Calculated properties

Q: What does r²SCAN give for layered perovskite Sr2VO4?
A: The unit-cell parameter a is 3.796 angstrom and the cell parameter along the c axis is 12.70 angstrom.
Experimentally, Sr2VO4 (I4/mmm) has a = 3.837, c = 12.543 Å (powder, 280 K, high-resolution synchrotron XRD).

Task: estimate the GGA-PBEsol result for sulfur incorporated on the fluorine sublattice in TlMnAlF6 (space group P312) (substituted fraction x = 1/18).
Answer: ΔE_sub 3.82 eV

Q: What does HSE give for germanium incorporated on the gallium sublattice in chalcopyrite CuGaTe2 (space group I-42d) (dopant: Ge, 25%)?
A: The calculated energy gap between occupied and unoccupied states is 0.000 eV.

Q: What does HSE give for Ti substituting for Cr (next to 8 Cr) in V3Cr4 (space group R-3) (1 in 16) (remark: doubtful: it relaxed to a cell whose proportions differ from the given one's by over 8%)?
A: The DOS near E_F (about ±0.4 eV) is 0.648 states/eV per atom.